{"formula": "SrNi2PbO6", "sg": "Amm2", "xc": "PBE+U", "magnetic moment [μB per atom]": 0.19}
{"formula": "α-MnTe", "case": "-4.5% uniaxial strain along [0001]", "xc": "DFT (LDA)", "magnetic moment [μB per atom]": 0.00}
{"formula": "SrCaCo2O5", "sg": "Pmmm", "xc": "r2SCAN+rVV10", "magnetic moment [μB per atom]": 0.59}
{"formula": "MnBr2", "sg": "C2/m", "xc": "WC", "magnetic moment [μB per atom]": 0.00}
{"formula": "CrNbCN", "sg": "R3m", "xc": "DFT-PBE", "magnetic moment [μB per atom]": 0.47}
{"formula": "AgCrZrS4", "sg": "P2/m", "xc": "DFT-PBEsol", "magnetic moment [μB per atom]": 0.43}
{"formula": "NiTiF6", "sg": "Fm-3m", "case": "on the lattice of NiZrF6", "xc": "DFT-PBE", "magnetic moment [μB per atom]": 0.25}
{"formula": "RuAg", "sg": "P4/mmm", "xc": "DFT-PBE", "remark": "doubtful", "magnetic moment [μB per atom]": 0.12}
{"formula": "FeGaO2Cl2", "case": "sheet", "xc": "HSEsol", "remark": "not the ground state", "magnetic moment [μB per atom]": 0.83}
{"formula": "Pt3Ni4", "sg": "Cm", "case": "spins ferromagnetic", "xc": "LDA (VWN)", "magnetic moment [μB per atom]": 0.51}
{"formula": "CoZnO2", "sg": "P3m1", "xc": "SCAN", "magnetic moment [μB per atom]": 0.75}
{"formula": "CoAuIn5Sn", "sg": "P4mm", "case": "at 1.5 GPa", "xc": "DFT-PBEsol", "magnetic moment [μB per atom]": 0.07}
{"formula": "Rb2MnSe2", "sg": "Ibam", "case": "+5.4% shear strain between [010] and [100]", "xc": "PBEsol+U", "magnetic moment [μB per atom]": 1.00}
{"formula": "Nb2Re2S5Se3", "sg": "P3m1", "xc": "DFT (LDA)", "magnetic moment [μB per atom]": 0.00}
{"formula": "Ni3Pd", "sg": "Fm-3m", "measured": "Ni0.75Pd0.25 (alloy, Fm-3m): saturation moment per atom = 0.59 μB", "xc": "DFT-r2SCAN", "magnetic moment [μB per atom]": 0.60}
{"formula": "CdNi7O8", "sg": "Amm2", "xc": "PBE+U", "magnetic moment [μB per atom]": 0.12}